Calculations on alpha-CrF4 in P42/mnm with r2SCAN+U yield a volume of 12.8 Å³/atom. In the lab, CrF4 (C2/c) shows a volume of 12.42 Å³/atom (diffraction). Calculations on triclinic Li2V3O7 in P1 with r2SCAN+U yield a volume of 10.3 Å³/atom. With DFT (r2SCAN), we obtain for tetragonal NaLaO2 in I4_1/amd a volume of 16.4 Å³/atom. Calculations on orthorhombic PbCd2O4 in Pbam with DFT (r2SCAN) yield a volume of 13.4 Å³/atom. Calculations on monoclinic Na2GeP2Se6 in C2/m with r2SCAN+rVV10 yield a volume of 25.8 Å³/atom. Calculations on Rb2TlTaS4 in Ama2 with r2SCAN+rVV10 yield a volume of 30.4 Å³/atom. With DFT (r2SCAN), we obtain for Be3B2N4 in P63/mmc a volume of 6.4 Å³/atom. With DFT (r2SCAN), we obtain for orthorhombic Cs4CoO2I in Immm a volume of 42.4 Å³/atom. With DFT (r2SCAN), we obtain for trigonal Cs2TeF6 in P3m1 a volume of 20.3 Å³/atom. With DFT (r2SCAN), we obtain for tetragonal CeNiBC in P4/nmm a volume of 12.5 Å³/atom. With r2SCANh, we obtain for body-centered tetragonal Li3BN2 a volume of 9.2 Å³/atom. Experiment gives Li3BN2 (P42/mnm) a volume of 9.45 Å³/atom (diffraction). With DFT (r2SCAN), we obtain for monoclinic Na3Nb3O6(BO3)2 in Cc a volume of 11.8 Å³/atom. With r2SCAN+rVV10, we obtain for CsCaBi in P63/mmc a volume of 46.5 Å³/atom. Calculations on tetragonal Zr6Rh2Pt in I422 with DFT (r2SCAN) yield a volume of 20.0 Å³/atom. With DFT (PBE), we obtain for cubic Rb3BiF6 in Fm-3m a volume of 24.2 Å³/atom. With r2SCAN+rVV10, we obtain for NbReO4Br4 in C2 a volume of 22.5 Å³/atom. With r2SCAN+rVV10, we obtain for triclinic Au2TcCl6 in P-1 a volume of 23.9 Å³/atom. Calculations on triclinic MnNbF6 in P-1 with r2SCAN+U yield a volume of 14.9 Å³/atom. Experimentally, MnNbF6 (R-3) has a volume of 15.07 Å³/atom (4 K, diffraction). With r2SCAN+rVV10, we obtain for monoclinic Y3Mn4ZnAl in C2/m a volume of 19.7 Å³/atom. With DFT (r2SCAN), we obtain for orthorhombic CaMgTe2 in Pna2_1 a volume of 36.0 Å³/atom. Calculations on triclinic Fe3OCl6 in P-1 with r2SCAN+U+rVV10 yield a volume of 20.7 Å³/atom. Calculations on monoclinic Cu2IO6 in C2/c with r2SCAN+rVV10 yield a volume of 10.8 Å³/atom. Calculations on orthorhombic LiOH in Pmc2_1 with r2SCAN+rVV10 yield a volume of 7.5 Å³/atom. Measurements on LiOH (P4/nmm) find a volume of 9.08 Å³/atom (diffraction). With r2SCAN+D4, we obtain for monoclinic (H2O2)(Cl2)2 in C2 a volume of 17.5 Å³/atom.